We ran PBE0@PBE on Ga₂PAs (space group P4̄m2, No. 115) (applied [110]–[001] shear of +2.25%) and found that its computed lowest direct bandgap is 2.201 eV. As measured, GaP0.5As0.5 (alloy, F-43m) has a smallest direct gap of 2.04 eV (polycrystal, 1e+17 carriers per cm³, 300 K, electroreflectance).

We ran HSE06@PBE on Sn₃SiC₄ (space group P4̄3m, No. 215) (+1% biaxial strain in (001), no Poisson relaxation) and found that its computed lowest direct bandgap is 2.360 eV.

We ran GW (G₀W₀@PBE) on AgCl (space group F-43m) (+3% uniaxial strain along [110], other dimensions held) and found that its computed lowest direct bandgap is 2.871 eV. In experiments on unstrained AgCl (Fm-3m), the smallest direct gap is 5.1 eV (roughly, at an unstated temperature, from the absorption edge).

When MoSSe (space group P6̄m2, No. 187) (external pressure of 2 GPa) is calculated with PBE+D3(BJ), the computed lowest direct bandgap is 0.940 eV.

When K₂Sn₂Si₂O₇ (space group P3̄m1, No. 164) is calculated with r2SCAN meta-GGA, the computed lowest direct bandgap is 3.516 eV.

We ran HSE03 on marcasite-type FeSe2 (space group Pnnm) and found that its computed lowest direct bandgap is 1.995 eV.

We ran HSEsol on LaCuOS (lanthanum copper oxysulfide) (space group P4/nmm, No. 129) (uniaxially strained by +3% along [110], zero transverse strain) and found that its computed lowest direct bandgap is 2.807 eV. Measurements on unstrained LaCuOS (P4/nmm) find a band gap of 3.1 eV (298 K).

When In3AlP2As2 (space group Cm) (+2% biaxial strain in the (001) plane) is calculated with HSE06@PBE, the computed lowest direct bandgap is 1.081 eV.

We ran r2SCAN+rVV10 on zinc-blende PbTe (space group F-43m) and found that its computed lowest direct bandgap is 1.313 eV. As measured, PbTe (rocksalt, Fm-3m) has a smallest direct gap of 0.32 eV (300 K).

When Hf₃ZrO₈ (space group Amm2, No. 38) (-2.4% [010] uniaxial strain) is calculated with HSE06@PBE, the computed lowest direct bandgap is 6.438 eV.

We ran HSE06@PBE on MgCdZnTe₃ (space group P3m1, No. 156) and found that its computed lowest direct bandgap is 1.806 eV.

When a freestanding sheet of GeSe (germanium monoselenide) is calculated with GLLB-SC, the computed lowest direct bandgap is 1.514 eV.